{"compound": "HfTiS3Se", "space_group": "Pm", "method": "r²SCAN+D3(BJ)", "cell volume per atom [Å^3/atom]": 21.4}
{"compound": "Na₂TlInBr₄", "space_group": "P-1, no. 2", "method": "PET-MAD-S 1.6 (machine-learned potential)", "cell volume per atom [Å^3/atom]": 31.9}
{"compound": "Y₆NbO₁₂", "space_group": "R-3, no. 148", "method": "PBEsol", "cell volume per atom [Å^3/atom]": 13.3}
{"compound": "BaPbHgO₂Cl₂", "space_group": "Cm, no. 8", "method": "r2SCAN", "cell volume per atom [Å^3/atom]": 23.6}
{"compound": "Ge₇C", "space_group": "Pmm2, no. 25", "system": "+1% (010) biaxial strain", "method": "r2SCAN", "cell volume per atom [Å^3/atom]": 20.1}
{"compound": "AlInTe₃", "space_group": "R3m, no. 160", "method": "HSE06+D3", "cell volume per atom [Å^3/atom]": 31.5}
{"compound": "silver disilicate", "space_group": "P2/c, no. 13", "system": "-1.5% axial strain in the [010] direction", "method": "r2SCAN", "cell volume per atom [Å^3/atom]": 13.4, "observed": "unstrained Ag6Si2O7 (P2/c): volume 13.57 Å³/atom (diffraction)"}
{"compound": "SnCd₄Se₄Te", "space_group": "R3m, no. 160", "method": "rev-vdW-DF2", "cell volume per atom [Å^3/atom]": 24.8}